Computed values

At the PBE+D3(BJ) level, PtSeTe (space group P3m1, no. 156) shows a Debye temperature (elastic) of 238.8 K.
According to DFT-PBE, NaAgTe (space group P4/nmm) has a Debye temperature (elastic) of 163.9 K.
At the DFT-PBEsol level, hexagonal close-packed Al shows a Debye temperature (elastic) of 367.4 K. As measured, Al (Fm-3m) has a Debye temperature of 420 K (approximate value).
At the DFT-PBE level, Co (space group Fm-3m, no. 225) shows a Debye temperature (elastic) of 510.9 K. Experimentally, it has a Debye temperature of 410 K (cubic).
According to DFT-PBEsol, ZrWC (space group P3m1) has a Debye temperature (elastic) of 339.5 K.
At the DFT-r2SCAN level, AlB2-type NbB2 (space group P6/mmm, no. 191) shows a Debye temperature (elastic) of 870.0 K. In experiments on it, the Debye temperature is 846 K (polycrystal, calorimetric, low-temperature specific heat).
According to DFT-PBEsol, NiVP (space group F-43m, no. 216) has a Debye temperature (elastic) of 363.8 K.
At the PET-MAD-S 1.6 (machine-learned potential) level, ordered In0.75Ga0.25Sb0.5As0.5 (space group Pmm2, no. 25) shows a Debye temperature (elastic) of 227.4 K.
According to DFT-PBEsol, GaSc2YN4 (space group I4/mmm, no. 139) has a Debye temperature (elastic) of 691.7 K.
According to DFT-PBEsol, PtVSi (space group F-43m, no. 216) (in the VNiSi lattice) has a Debye temperature (elastic) of 309.3 K.
According to PET-OMAD-S (machine-learned potential), ordered In0.5Ga0.5As0.5Sb0.5 (space group Pmm2, no. 25) has a Debye temperature (elastic) of 228.6 K.
According to DFT-PBEsol, GaAlSb2 (space group P3m1) has a Debye temperature (elastic) of 264.7 K.
At the PET-OMat-S (machine-learned potential) level, MoN (space group P63/mmc, no. 194) shows a Debye temperature (elastic) of 725.5 K.
At the DFT-PBEsol level, NbAl2SbO8 (space group Cm, no. 8) shows a Debye temperature (elastic) of 589.9 K.
According to DFT-PBEsol, 4H-Si has a Debye temperature (elastic) of 621.4 K. Experiment gives Si (Fd-3m) a Debye temperature of 645 K (compiled low-temperature limit).
According to DFT-PBEsol, CoPd3 (space group Pm-3m) has a Debye temperature (elastic) of 365.9 K.
At the GFN1-xTB (tight binding) level, ordered InP0.375As0.625 (space group Amm2, no. 38) shows a Debye temperature (elastic) of 203.4 K.
At the DFT-r2SCAN level, CuAu-ordered Ga2PAs (space group P-4m2) shows a Debye temperature (elastic) of 409.7 K.
According to PET-OMat-S (machine-learned potential), ordered Sn0.25Ge0.375Si0.375 (space group Cm, no. 8) has a Debye temperature (elastic) of 320.6 K.
According to SevenNet-0 (machine-learned potential), B3Al2Sb5 (space group Imm2, no. 44) has a Debye temperature (elastic) of 274.7 K.
At the PET-OMat-S (machine-learned potential) level, ordered Mo0.375W0.625N (space group C2/m, no. 12) (remark: doubtful: the cells may differ in a second way, such as a distortion that only some of them made, so their differences needn't come from the stated change) shows a Debye temperature (elastic) of 622.3 K.
At the DFT (LDA) level, ordered Ga0.25Al0.75As0.75Sb0.25 (space group R3m, no. 160) shows a Debye temperature (elastic) of 347.9 K.
At the DFT-PBEsol level, NiRu2 (space group P-3m1, no. 164) shows a Debye temperature (elastic) of 503.8 K.
At the MACE-MPA-0 (machine-learned potential) level, ordered In0.8Al0.2P0.8As0.2 (space group Imm2, no. 44) shows a Debye temperature (elastic) of 291.9 K.
According to Tersoff (force field), ordered Ge0.9Si0.1 (space group R3m, no. 160) has a Debye temperature (elastic) of 394.3 K.
At the BLYP level, HgCs2S2O6 (space group R-3m, no. 166) shows a Debye temperature (elastic) of 190.4 K.
At the PET-OMat-S (machine-learned potential) level, layered hexagonal AlN shows a Debye temperature (elastic) of 907.1 K. In the lab, AlN (P63mc) shows a Debye temperature of 1150 K (298 K).
According to DFT-r2SCAN, Ga2AlSb3 (space group P3m1, no. 156) has a Debye temperature (elastic) of 276.5 K.
According to DFT-PBEsol, ordered KO3I0.5Br0.5 (space group Cm, no. 8) has a Debye temperature (elastic) of 264.0 K.
At the DFT-PBE level, ordered Ge2.5Si0.5N4 (space group I-4, no. 82) shows a Debye temperature (elastic) of 662.0 K.
According to DFT-PBE, NbBaAsO6 (space group P312, no. 149) has a Debye temperature (elastic) of 375.1 K.
According to rev-vdW-DF2, AlYN2 (space group R-3m, no. 166) has a Debye temperature (elastic) of 606.3 K.